First-principles data

* VS₂ [#136]: r2SCAN+SOC DOS near EF (about ±0.4 eV) 0.794 states/eV per atom
* ZrTi₂Nb₆ [#69]: rev-vdW-DF2 DOS near EF (about ±0.4 eV) 1.512 states/eV per atom
* BaLa₂ZnSe₅ [#140]: PBEsol calculated Eg (direct) 0.801 eV
* SnSSe [#9]: r2SCAN atomic volume 30.8 Å³/atom
* Sc₃Si [#194]: HSE06 lowest optical phonon frequency at Γ (imaginary shown as negative) 81.62 cm⁻¹
* InPO2 [R-3m]: SCAN DOS near EF (about ±0.2 eV) 0.163 states/eV per atom, mean magnitude of the group velocity on the Fermi surface 9.712 10⁵ m/s
* WNi₃Mg₂ [#123]: PBEsol atomic volume 13.3 Å³/atom
* Ge [#96], +3% biaxial strain in the (001) plane: r2SCAN atomic volume 21.8 Å³/atom; vs expt.: unstrained Ge (P43212): volume = 20.45 Å³/atom (diffraction)